Simulation summary

| crystal | symmetry | system | functional | result | experiment |
|---|---|---|---|---|---|
| orthorhombic Ti<sub>3</sub>GeO<sub>8</sub> | No. 65 | neutral titanium monovacancy (VTi) (site 2 of 2), calculated in a cell of 24 atoms | HISS | calculated width of the largest electronic gap close to E<sub>F</sub> 1.897 eV; calculated gap between the highest occupied and lowest unoccupied levels 0.524 eV; total magnetic moment per cell 4 μB; maximum spin magnetic moment on a single atom 0.887 μB | - |
| orthorhombic Mg<sub>2</sub>SiO<sub>4</sub> | No. 36 | zinc atom occupying a magnesium lattice site (ZnMg) (4-fold site), substituted fraction x = 1/12 | HSE | calculated width of the largest electronic gap close to E<sub>F</sub> 6.254 eV; calculated gap between the highest occupied and lowest unoccupied levels 6.254 eV | undoped Mg2SiO4 (forsterite, Pnma): optical gap 7.5 eV (single crystal, onset of absorption, possibly excitonic, band gap may be higher, optical transmission) |
| InAl5As6 | C2 | - | HISS | calculated width of the largest electronic gap close to E<sub>F</sub> 2.345 eV; calculated gap between the highest occupied and lowest unoccupied levels 2.345 eV | - |
| monoclinic potassium barium bismuth hydride K<sub>2</sub>BaBiH | No. 10 | - | GGA-PBEsol | calculated width of the largest electronic gap close to E<sub>F</sub> 0.357 eV; calculated gap between the highest occupied and lowest unoccupied levels 0.357 eV | - |
| hexagonal zinc telluride ZnTe | No. 181 | molybdenum atom occupying a zinc lattice site (MoZn), substituted fraction x = 1/12 | DD-PBE0 | calculated width of the largest electronic gap close to E<sub>F</sub> 0.761 eV; calculated gap between the highest occupied and lowest unoccupied levels 0.761 eV; total magnetic moment per cell 2 μB; maximum spin magnetic moment on a single atom 1.708 μB | undoped ZnTe (F-43m): band gap 2.26 eV |
| monoclinic ordered In<sub>0.75</sub>Ga<sub>0.25</sub>S | No. 6 | selenium atom occupying a sulfur lattice site (SeS) (site 4 of 4), substituted fraction x = 1/16 | HSE | calculated width of the largest electronic gap close to E<sub>F</sub> 2.644 eV; calculated gap between the highest occupied and lowest unoccupied levels 2.644 eV | - |
| orthorhombic ordered Ga<sub>0.6</sub>Al<sub>0.4</sub>N | No. 44 | - | HSEsol | calculated width of the largest electronic gap close to E<sub>F</sub> 3.848 eV; calculated gap between the highest occupied and lowest unoccupied levels 3.848 eV | Ga0.6Al0.4N (alloy, wurtzite, P63mc): band gap 4.22 eV (film, 295 K, optical transmission) |
| monoclinic zirconium selenide ZrSe<sub>3</sub> | No. 11 | tellurium atom occupying a zirconium lattice site (TeZr), substituted fraction x = 1/8 | HSE | calculated width of the largest electronic gap close to E<sub>F</sub> 1.121 eV; calculated gap between the highest occupied and lowest unoccupied levels 1.121 eV | undoped ZrSe3 (ZrSe3 type, P21/m): optical gap 1.25 eV |